Crystal  Symmetry  Case  Theory  Remark  Volume [Å³/atom]  experiment
Cu2GaScO4  P-3m1  -  PBEsol  -  11.8  -
AgNa$_2$AsS$_4$  Pmn2$_1$  -  MACE-MPA-0 (machine-learned potential)  -  25.9  -
Cu2ZnGeTe4  I-4  +1.5% uniaxial strain along [001]  r²SCAN  -  27.3  -
C2H3As  Cmc21  -  LDA  doubtful: it relaxed to a cell whose proportions differ from the given one's by over 8%  11.6  -
TaVIr$_2$  P4/mmm  P4/mmm ordered phase, 100% dissimilar pairs  r²SCAN  -  14.8  -
Al4PAsSb2  Amm2  at 1 GPa  B3PW91  -  25.0  -
MgLu2B6  P6/mmm  P6/mmm order with 33% unlike pairs  MACE-MPA-0 (machine-learned potential)  -  10.7  -
C$_2$H$_6$Cl$_5$TaTe  Cmc2$_1$  at 2 GPa  r2SCAN+rVV10  -  15.5  C2H6Cl5TaTe (Cmc21) at ambient pressure: volume = 17.25 Å³/atom (100 K, diffraction)
β-TeO2  Pbca  -1.6% uniaxial strain along [001]  PET-OMat-S+D3(BJ) (machine-learned potential)  -  15.1  unstrained TeO2 (Pbca): volume = 15.36 Å³/atom (diffraction)
V$_2$W$_5$  C2/m  -  PBEsol  -  14.9  -
GaAlSb2  P63mc  -  r2SCAN+D3(BJ)  -  27.6  -
SrCrO$_2$  P4/mmm  -  PBEsol  -  13.0  -
ordered SrZr$_{0.5}$Ti$_{0.5}$O$_3$  Fm$\bar{3}$m  -  PBEsol  -  12.9  -
CoCuBi  F$\bar{4}$3m  -  LDA  doubtful  17.2  -
niobium disulfide (NbS$_2$)  R$\bar{3}$m  uniaxially strained by +1.5% along [1$\bar{1}$00]  r2SCAN+D3(BJ)  -  20.0  -
CoZn$_6$Pd  P4/mmm  at 10 GPa  r²SCAN  -  12.4  -
NbCo2Ag  P4/mmm  P4/mmm order with 33% unlike pairs  PET-OMat-S (machine-learned potential)  -  14.2  -
YInIr$_2$O$_7$  Imma  -  HSE06  -  11.5  -
Mg3SnF2  Cmcm  at 1 GPa  PET-OMat-S (machine-learned potential)  -  17.1  -
Y3CuSnSe7  #173  -  r²SCAN  -  24.5  -
Ti$_6$C$_3$N$_2$  C2/m  -  optPBE-vdW  -  11.0  -
FeCu3  I4/mmm  -  r²SCAN  -  11.7  -
ordered Mg$_{0.5}$Cd$_{0.5}$Sn$_2$O$_3$  Pm  -1% (001) biaxial strain  r2SCAN+D3(BJ)  -  17.2  -
Ti$_5$Si  Cmmm  -  MACE-MPA-0 (machine-learned potential)  -  16.1  -
Fe8Pt  I4/mmm  spins ferromagnetic  r²SCAN  -  12.2  -
tantalum phosphide (TaP)  I4$_1$md  -  LDA  -  15.2  -
HfZrW2C2N2  #12  -  HSE06  -  11.2  -
GeSc$_2$Te$_4$  R3m  -  rev-vdW-DF2  -  28.9  -
cubic potassium niobate  -  uniaxially strained by +2% along [001]  PET-OMAD-S (machine-learned potential)  -  12.9  unstrained KNbO3 (P4mm): volume = 12.98 Å³/atom (diffraction)
Pd$_8$Sn$_3$Pb  Pm  uniaxially strained by -2% along [100]  PET-OMat-S (machine-learned potential)  -  17.5  -
MgLi2SnS4  P-42m  -  PET-OMAD-S (machine-learned potential)  -  21.7  -
Hf$_3$Pt$_2$PdAl$_3$  P$\bar{6}$2m  -  optB88-vdW  -  17.5  -